Computed values

HfZrO4 (space group Pc, no. 7) by PBEsol => mean electron effective mass 1.86 m_e
Cs2Pb2Cl3Br3 (space group Cm, no. 8), (100) in-plane biaxial strain of +1.6%, no out-of-plane cell relaxation by LDA => mean electron effective mass 0.26 m_e
cubic SrTiO3 (space group Pm-3m), at 5 GPa by PBEsol => mean electron effective mass 0.52 m_e; vs measured: SrTiO3 (Pm-3m): electron mass 1.8 mₑ (roughly, a density-of-states mass, at light doping, below 9 K, from the electronic specific heat, on Nb-doped single crystals)
Rb2Ni3S4 (space group Fmmm, no. 69), -2.25% axial strain in the [010] direction by vdW-DF-cx => mean electron effective mass 1.10 m_e
CdZn3O4 (space group Pm, no. 6), (001) in-plane biaxial strain of +3%, no out-of-plane cell relaxation by r²SCAN => mean electron effective mass 0.13 m_e
W4SeTe7 (space group P3m1) by optB88-vdW => mean electron effective mass 0.54 m_e
Pb3CdS4 (space group R-3m, no. 166), under biaxial strain of +1% in the (0001) plane by PBE => mean electron effective mass 0.19 m_e
K2CuSb (space group Cmcm, no. 63), under biaxial strain of -2% in the (001) plane by TASK => mean electron effective mass 0.52 m_e